{"compound": "ScInN2", "space_group": "R-3m", "system": "+3% uniaxial strain along [0001], other dimensions held", "method": "HSEsol+SOC", "calculated band gap [eV]": 2.61}
{"compound": "Hg2SeTe", "space_group": "R-3m", "method": "SevenNet-0 (machine-learned potential)", "volume [Å³/atom]": 26.8}
{"compound": "ScAl3N4", "space_group": "Pm-3m", "system": "at 4 GPa", "expt.": "Al0.75Sc0.25N (wurtzite, P63mc): static permittivity 12.5 (film, along c, impedance spectroscopy)", "method": "GGA-PBE", "static dielectric constant": 34.6}
{"compound": "CoFe", "space_group": "No. 11", "expt.": "CoFe (CuZn type, Pm-3m): ordered moment 3 μB (for Fe, ordered state)", "method": "GGA-PBEsol", "density of states within about 0.2 eV of the Fermi level [states/eV per atom]": 0.909, "spin polarisation near the Fermi level [%]": -64.74, "largest spin moment on one atom [μB]": 2.555}
{"compound": "Li4MnO6V", "space_group": "No. 15", "method": "PBE+U", "largest spin moment on one atom [μB]": 3.100}
{"compound": "8H-SiC", "space_group": "P63mc", "system": "-4.5% uniaxial strain along [0001]", "expt.": "unstrained SiC (4H, P63mc): hole mass 1 m_e (300 K)", "method": "GGA-PBEsol", "hole mass (harmonic mean over directions) [m_e]": 0.533, "energy relative to the unstrained cell [meV/atom]": 37.73, "uniaxial stress, positive in tension [GPa]": -25.43}
{"compound": "Br2Cs3H", "space_group": "No. 187", "method": "GGA-PBE", "remark": "without LO-TO splitting", "highest zone-center phonon [cm-1]": 489}
{"compound": "hexagonal O3W", "space_group": "No. 191", "system": "under an applied pressure of 3 GPa", "expt.": "O3W (P21/c) at ambient pressure: density 7.16 g/cm³; O3W (P6/mmm) at ambient pressure: a = 7.298, c = 3.899 Å (diffraction)", "method": "GGA-PBEsol", "lattice constant a [Å]": 7.365, "lattice constant c [Å]": 3.792, "density [g/cm³]": 6.484, "mean distance to the nearest neighbour [Å]": 1.897, "shortest distance from W to its first shell of neighbours [Å]": 1.896, "longest distance from W to its first shell of neighbours [Å]": 1.899}
{"compound": "PtSi", "space_group": "Pnma", "system": "at 12 GPa", "expt.": "PtSi (Pnma) at ambient pressure: volume 14.95 Å³/atom (diffraction)", "method": "DFT-LDA", "volume [Å³/atom]": 14.0}
{"compound": "β-InSe", "method": "PBE+D3", "shear modulus (Hill average) [GPa]": 13.93, "Young's modulus (Hill average) [GPa]": 35.72, "elastic constant C11 [GPa]": 61.33, "elastic constant C12 [GPa]": 20.70, "elastic constant C13 [GPa]": 12.84}
{"compound": "BiBrSe", "space_group": "No. 62", "system": "uniaxial strain ε = +0.8% along [100]", "method": "DFT-LDA", "volume [Å³/atom]": 28.4}
{"compound": "CaO6Ru2Sr", "space_group": "No. 121", "method": "HSE06+D3(BJ)-ATM", "largest spin moment on one atom [μB]": 1.134}
{"compound": "tetrataenite (FeNi)", "method": "MEAM (force field)", "energy relative to the CuPt type structure [meV/atom]": -54.57}
{"compound": "Al2InN7Sc4", "space_group": "No. 160", "system": "uniaxial strain ε = +1.5% along [1-100]", "method": "GGA-PBE", "energy relative to the unstrained cell [meV/atom]": 2.231, "uniaxial stress, positive in tension [GPa]": 4.463}
{"compound": "InN6Sc4Y", "space_group": "No. 8", "system": "uniaxial strain ε = -3% along [010]", "method": "r²SCAN", "electron effective mass [m_e]": 0.32}
{"compound": "B8CoMn", "space_group": "No. 10", "method": "PW91", "density of states within about 0.2 eV of the Fermi level [states/eV per atom]": 0.357, "spin polarisation near the Fermi level [%]": -4.65, "largest spin moment on one atom [μB]": 0.584}
{"compound": "Hf3ZrS6Se2", "space_group": "Pm", "system": "+3% biaxial strain in the (001) plane", "method": "optB86b-vdW", "hole mass (harmonic mean over directions) [m_e]": 0.621}
{"compound": "β-AgLi", "space_group": "No. 221", "method": "DFT-LDA", "calculated band gap [eV]": 0.00}
{"compound": "CoCuNiPt", "space_group": "No. 47", "method": "GGA-PBEsol", "volume [Å³/atom]": 12.0}
{"compound": "As5Ga5InP", "space_group": "No. 8", "system": "-1.5% (010) biaxial strain", "method": "GGA-PBE", "remark": "doubtful: the gap is so narrow that the bands may be inverted", "hole mass (harmonic mean over directions) [m_e]": 0.068}
{"compound": "FePtPdNi", "space_group": "Pmmm", "method": "DFT-LDA", "magnetic moment [μB/atom]": 1.15}
{"compound": "GeHfO8VZr", "space_group": "No. 82", "method": "MACE-MPA-0 (machine-learned potential)", "remark": "without LO-TO splitting", "highest zone-center phonon [cm-1]": 742}
{"compound": "C4PbSi3", "space_group": "No. 156", "system": "+1.5% uniaxial deformation along [11-20], cell otherwise fixed", "method": "MACE-MPA-0 (machine-learned potential)", "remark": "without LO-TO splitting", "highest zone-center phonon [cm-1]": 775}
{"compound": "Ta2Ag", "space_group": "I4/mcm", "system": "on the lattice of Ta2Ni", "method": "WC", "density of states within about 0.2 eV of the Fermi level [states/eV per atom]": 0.630}
{"compound": "CaTi2S4", "space_group": "Imma", "method": "r²SCAN", "remark": "doubtful: it includes the strain energy of another functional's geometry", "energy relative to the P2/m structure [meV/atom]": 148.1}
{"compound": "H2O4Se", "space_group": "No. 19", "method": "r2SCAN+D3(BJ)", "electron effective mass [m_e]": 0.62}
{"compound": "β1-AlCu3", "space_group": "No. 225", "expt.": "a = 5.84 Å (β1, unstable phase, about 300 C)", "method": "GGA-PBE", "density [g/cm³]": 7.184, "mean distance to the nearest neighbour [Å]": 2.537, "lattice constant a [Å]": 5.860, "mean distance from the Cu site to its 8 nearest neighbours [Å]": 2.537}
{"compound": "Se2Si", "space_group": "No. 72", "system": "-3.6% uniaxial deformation along [001], cell otherwise fixed", "method": "PBE+D3(BJ)", "hole mass (harmonic mean over directions) [m_e]": 1.166, "energy relative to the unstrained cell [meV/atom]": 11.40, "uniaxial stress, positive in tension [GPa]": -3.553}
{"compound": "Mg3P2", "space_group": "Pn-3m", "expt.": "Mg3P2 (Ia-3): band gap 1.6 eV (approximate value)", "method": "HSE06@PBE", "calculated smallest direct gap [eV]": 1.916}
{"compound": "AuAlAsI", "space_group": "R3m", "system": "-0.8% biaxial strain in the (0001) plane", "method": "RPBE", "calculated smallest direct gap [eV]": 1.068}
{"compound": "Al3AsP2", "space_group": "No. 164", "method": "GGA-PBEsol", "volume [Å³/atom]": 16.7}
{"compound": "GaNPSb", "space_group": "No. 156", "method": "SevenNet-0 (machine-learned potential)", "remark": "doubtful: it relaxed to a cell whose proportions differ from the given one's by over 8%", "formation energy [eV/atom]": -0.01}